| formula | space group | system | functional | remark | result | experiment |
|---|---|---|---|---|---|---|
| Ni3FeB4 | Pm | - | DFT-PBE | - | density of states at the Fermi level 0.410 states/eV per atom; spin polarization ratio near the Fermi energy -10.03 %; highest spin moment of any atom 0.767 μB | - |
| TaNb3As2Sb2 | Cm | - | DFT-PBEsol | - | average of the 6 shortest interatomic distances from the Sb site 2.788 Å | - |
| MgCaTe2Se8 | I-4 | at 2 GPa | DFT-PBEsol | - | V/N 24.8 A^3/atom | - |
| ordered GeS0.5Se0.5 | Pmc21 | - | DFT (LDA) | - | calculated minimum direct energy gap 0.949 eV | GeS0.5Se0.5 (alloy, Pnma): smallest direct gap 1.38 eV (polarised absorption and photoreflectance) |
| ordered In0.5Ga0.5S | - | atomically thin sheet, -2% biaxial strain in its plane | DFT-PBE | - | E_strain 7.573 meV atom⁻¹; average in-plane stress (tensile positive) -1.870 N/m | - |
| Mn2RbKO3 | R-3m | at 3 GPa | DFT (LDA) | - | V/N 18.9 A^3/atom | - |
| beta-MgPd3 | Pm-3m | - | AM05 | doubtful | mean carrier speed at the Fermi energy 3.292 10⁵ m/s | - |
| TaAlO4 | C2/c | +1.5% biaxial strain in the (001) plane | SevenNet-0 (machine-learned potential) | - | V/N 9.8 A^3/atom | unstrained TaAlO4 (C2/m): volume 11.73 Å³/atom (diffraction) |